{"compound": "Mo4S7Se", "space_group": "Cm, No. 8", "method": "PBE+D3(BJ)", "volume per atom [A^3/atom]": 17.6}
{"compound": "SnSSe", "space_group": "P-3m1, No. 164", "method": "PBE+D3(BJ)", "volume per atom [A^3/atom]": 24.0}
{"compound": "Bi2O2Se", "space_group": "I4/mmm", "system": "at 3 GPa", "method": "MACE-MPA-0 (machine-learned potential)", "volume per atom [A^3/atom]": 18.5, "experiment": "Bi2O2Se (I4/mmm) at ambient pressure: volume 18.49 Å³/atom (diffraction)"}
{"compound": "Ge3Si", "space_group": "P63mc, No. 186", "system": "(0001) plane strained biaxially by -1.6%", "method": "Tersoff (force field)", "volume per atom [A^3/atom]": 21.4}
{"compound": "CoCu", "space_group": "Cm, No. 8", "method": "PBE", "volume per atom [A^3/atom]": 11.5}
{"compound": "Hf5ZrN6", "space_group": "P2/m, No. 10", "method": "PBEsol", "volume per atom [A^3/atom]": 11.4}
{"compound": "PrYAl4", "space_group": "F-43m", "system": "+1% biaxial strain in the (001) plane", "method": "PBE", "volume per atom [A^3/atom]": 21.2}
{"compound": "PtNiSi", "space_group": "P63/mmc, No. 194", "method": "PBEsol", "volume per atom [A^3/atom]": 12.4}